Experiment gives LiMoP2O7 (P21) a volume of 12.40 Å³/atom (diffraction).
Task: estimate the DFT-r2SCAN result for LiMoP2O7 in C2.
Answer: V/N 11.2 A^3/atom

Q: What does DFT-r2SCAN give for monoclinic CsTiNbO5 in C2/m?
A: The ΔEf is -2.97 eV per atom.

Q: What does DD-r2SCANH give for triclinic Mg(PO2F2)2·2H2O in P-1?
A: The theoretical VBM–CBM gap is 10.93 eV.

Task: estimate the DFT-PBE result for tetragonal SrW2P2 in I4/mmm.
Answer: ΔEf -0.46 eV per atom

Task: estimate the r2SCAN+U+rVV10 result for orthorhombic WNCl2 in Imm2.
Answer: total magnetic moment per atom 0.00 μ_B/atom

Task: estimate the DFT-r2SCAN result for tetragonal SrNi4Si4 in P42/nmc.
Answer: crystal density 5.70 g cm⁻³, energy above the lowest-energy combination of other phases 60 meV per atom, cohesive energy Ec 4.82 eV per atom and D(EF) 0.36 per eV per atom

Task: estimate the DFT-r2SCAN result for orthorhombic NpFeSi in Pnma.
Answer: V/N 16.9 A^3/atom

Q: What does DFT-r2SCAN give for orthorhombic Mg4NiSiH4 in Pmm2?
A: The ΔEf is -0.25 eV per atom.

Task: estimate the DFT-r2SCAN result for monoclinic RbInH2 in C2/m.
Answer: ΔEf -0.20 eV per atom

Q: What does r2SCAN+rVV10 give for rhombohedral Mo3Se3Cl in R-3?
A: The total magnetic moment per atom is 0.00 μ_B/atom.

Q: What does DD-r2SCANH with spin-orbit coupling give for rhombohedral CsTaO3 in R3m?
A: The lowest direct band-to-band transition energy minus band gap in DD-r2SCANH is 0.18 eV.

In experiments on VO (face-centred cubic, Fm-3m), the formation enthalpy is -431.8 kJ/mol, or -2.238 eV/atom (298 K).
Task: estimate the DFT-r2SCAN result for VO in C2/m.
Answer: ΔEf -2.21 eV per atom

Task: estimate the DFT-HSE06 result for trigonal NaSc2O4H in P-3m1.
Answer: theoretical VBM–CBM gap 5.84 eV

Q: What does r2SCAN+U+rVV10 give for orthorhombic CoMnGaO4 in Imma?
A: The stabilisation energy of spiral magnetic order with respect to the lowest-energy collinear order is 0.0 meV per magnetic atom, the spin rotation per unit length along the spiral propagation direction is 0 ° per nm and the canting angle from collinear alignment of the spin spiral's closest spins that rotate relative to each other is 0.00 °.

Q: What does DFT-PBE give for hexagonal CePtSb in P63mc?
A: The V/N is 24.5 A^3/atom.

In the lab, Lu2Hf2O7 (defect-fluorite, Fm-3m) shows a density of 9.95 g/cm³.
Task: estimate the DFT-HSE06 result for orthorhombic Lu2Hf2O7 in Ama2.
Answer: theoretical min. direct gap 5.32 eV, theoretical Eg (with SOC) 5.29 eV, crystal density 9.82 g cm⁻³ and energy above the lowest-energy combination of other phases 52 meV per atom

Task: estimate the G0W0@r2SCAN result for BaCa2Si3O9 in P-1.
Answer: theoretical difference between the direct and fundamental G0W0 band gaps without excitonic effects 0.00 eV

Task: estimate the HSEsol result for orthorhombic Cs2PdAs2 in Cmcm.
Answer: ΔEf -0.64 eV per atom

Task: estimate the GW (G0W0@r2SCAN) result for rhombohedral KScS2 in R-3m (start: r²SCAN).
Answer: theoretical VBM–CBM gap 3.51 eV

Task: estimate the DFT-HSE06 result for LaMg3N3 in P63/m.
Answer: theoretical VBM–CBM gap 2.08 eV

Experiment gives CdTe (F-43m) a thermal conductivity of 0.06 W/(cm K) (298 K, approximate value).
Q: What does DFT-r2SCAN give for zinc-blende CdTe in F-43m (temperature: 300)?
A: The κL along the highest-κ direction at 300 K (r2SCAN, BTE) is 6.09 W/m·K, the κL (avg., isotopically pure, 300 K, r2SCAN-BTE) is 6.21 W/m·K, the four-phonon scattering fraction for heat-carrying modes at 300 K from the Boltzmann transport equation with r2SCAN is 30 %, the r2SCAN BTE mean free path Λ50 at 50% thermal conductivity accumulation at 300 K is 180.2 nm, the aa component of the lattice thermal conductivity tensor at 300 K (BTE with r2SCAN force constants) is 6.09 W/m·K and the κL along b at 300 K (r2SCAN, phonon BTE) is 6.09 W/m·K.

Task: estimate the r2SCAN+rVV10 result for monoclinic RbBBrF3 in C2/m.
Answer: V/N 20.1 A^3/atom

Task: estimate the DFT-r2SCAN result for tetragonal CsIF in I4/mmm.
Answer: total magnetic moment per atom 0.00 μ_B/atom

Task: estimate the r2SCAN+U result for betaII-Li2CoSiO4.
Answer: ΔEf -2.45 eV per atom